Ni2Al in No. 164
functional: DFT-LDA
remark: doubtful: it includes the strain energy of another functional's geometry
formation energy: -0.54 eV/atom

gahnite (ZnAl2O4)
functional: GLLB-SC
remark: doubtful
hole mass (harmonic mean over directions): 0.999 m_e

cubic BaTiO3 in Pm-3m
functional: r²SCAN
remark: doubtful: it includes the strain energy of another functional's geometry
formation energy: -3.39 eV/atom
measured: BaTiO3 (P4mm): formation enthalpy -1659.8 kJ/mol (298 K)

w-BN in No. 186
functional: PET-OMAD-S (machine-learned potential)
lowest optical phonon at the zone centre (negative if imaginary): 447.5 cm⁻¹

TaNb4CN4 in No. 38, P = 8 GPa
functional: rev-vdW-DF2
volume: 10.8 Å³/atom

ordered Ge0.25Si0.75 in No. 8, [100] axis strained uniaxially by -0.75%
functional: Tersoff (force field)
volume: 20.6 Å³/atom

Li2TaNbO6 in No. 148, [1-100] axis strained uniaxially by -2%
functional: PW91
energy relative to the unstrained cell: 2.985 meV/atom
uniaxial stress, positive in tension: -4.351 GPa

Sr4Bi3 in I-43d, -1.2% uniaxial strain along [111]
functional: GGA-PBEsol
volume: 36.0 Å³/atom
measured: unstrained Sr4Bi3 (I-43d): volume 36.81 Å³/atom (diffraction)